Simulation summary

* PdTe2 (Pa-3): LDA cell volume per atom 24 Å3/atom; vs measured: PdTe2 (P-3m1): volume = 23.90 Å³/atom (113 K, diffraction)
* rhombohedral CuPtZr3Hf3 (R3): PET-OMat-S (machine-learned potential) cell volume per atom 20 Å3/atom